LaLuTe3 (space group Fddd) / r2SCAN+rVV10 / magnetic moment per atom 0.00 Bohr magnetons per atom
tetragonal LiF (lithium fluoride) (space group P4_2/mnm) / r2SCAN / mean atomic volume 10.3 Å^3/atom; vs measured: LiF (Fm-3m): volume = 8.17 Å³/atom (diffraction)
triclinic Al2TiTe5 (space group P-1) / r2SCAN+rVV10 / formation enthalpy -0.62 eV per atom
alpha-molybdenum disilicide / r2SCAN / formation enthalpy -0.47 eV per atom; vs measured: formation enthalpy = -31.48 kcal/mol (298 K)